Computed values

Q: What does DFT (PBEsol) give for trigonal Ir3Ru3Ti2 [P-3m1]?
A: The V/N is 14 Å³/atom.

Task: estimate the PBEsol+U result for defect chalcopyrite CoGa2S4 (spins parallel).
Answer: total magnetic moment per atom 0.4 μB per atom

Q: What does DFT (PBEsol) give for tetragonal MgPt2Zr3 [P4/mmm] (remark: without LO-TO splitting)?
A: The top zone-centre optical mode is 281 cm-1.

Task: estimate the hybrid DFT (HSE06) result for TaCoNi [Cmcm].
Answer: computed band gap Eg 0.0 eV

Task: estimate the rVV10 result for S [I4/mmm] (remark: without LO-TO splitting).
Answer: top zone-centre optical mode 699 cm-1
As measured, S (Fddd) has a highest zone-centre phonon of 477 cm⁻¹ (the highest of the modes with A_g symmetry, below 20 K, by vibrational spectroscopy).

Task: estimate the PET-OMAD-S (machine-learned potential) result for SnZn4Te5 [R-3m].
Answer: V/N 24 Å³/atom

Task: estimate the DFT (r2SCAN) result for alpha-AgGaO2.
Answer: Hill shear modulus 48.56 GPa, Young's modulus E in the Hill approximation 132.3 GPa, elastic tensor component C11 259.1 GPa, elastic tensor component C12 94.67 GPa and elastic tensor component C13 79.76 GPa

Q: What does mBJ give for rhombohedral MoO18Pb6W3 [R3]?
A: The computed band gap Eg is 3.3 eV.

Task: estimate the DFT (PBEsol) result for CaPt6B2 [P6/mmm].
Answer: density of electronic states g(E) within roughly 0.2 eV on either side of the Fermi level 0.300 states/eV per atom

Task: estimate the hybrid DFT (HSE06) result for monoclinic O12Pd2SeSr2Te [C2].
Answer: E_f -1.3 eV/atom

Task: estimate the HSE06+D3 result for SiH4 [I-43m] (remark: doubtful: two programs disagree under rVV10).
Answer: unit cell dimension a 5.202 Å

Task: estimate the DFT (r2SCAN) result for Sc5Bi [Cmmm].
Answer: V/N 24 Å³/atom